r2SCAN gives Al2Ga2Lu (space group I4/mmm) ((001) biaxial strain, ε = -1%) an average volume per atom of 18 Å³/atom.
MACE-MPA-0 (machine-learned potential) predicts that RhIrBaO6 (space group P-31m) has an average volume per atom of 16 Å³/atom.
r²SCAN-L predicts that CuNi2 (space group P-3m1) has an average volume per atom of 11 Å³/atom.
PET-OMat-S (machine-learned potential) gives V2NbP (space group Cmcm) ((001) biaxial strain, ε = -3%) an average volume per atom of 14 Å³/atom.
SevenNet-l3i5 (machine-learned potential) gives MnTa5 (space group Cmmm) ((001) biaxial strain, ε = -1.5%) an average volume per atom of 17 Å³/atom.
PBEsol gives Nb15Ti (space group Pm-3m) ((110) biaxial strain, ε = +2.4%) an average volume per atom of 18 Å³/atom.
r²SCAN+rVV10 predicts that WZnBa2O6 (space group Fm-3m) has an average volume per atom of 13 Å³/atom. As measured, it has a volume of 13.37 Å³/atom (diffraction).
SevenNet-l3i5 (machine-learned potential) gives Al2Nb5Ti (space group P-4m2) an average volume per atom of 18 Å³/atom.
r²SCAN+rVV10 predicts that alpha-AuTi3 (space group Pm-3m) has an average volume per atom of 17 Å³/atom. Measurements on it find a volume of 17.83 Å³/atom (diffraction).
PET-OMat-S (machine-learned potential) gives Al2GaBN4 (space group Imm2) an average volume per atom of 10 Å³/atom.
r2SCAN gives Cu2Co2MoNb3 (space group P4mm) an average volume per atom of 14 Å³/atom.
PBEsol predicts that W (space group Cccm) has an average volume per atom of 16 Å³/atom. Measurements on W (Im-3m) find a volume of 15.85 Å³/atom (298 K, diffraction).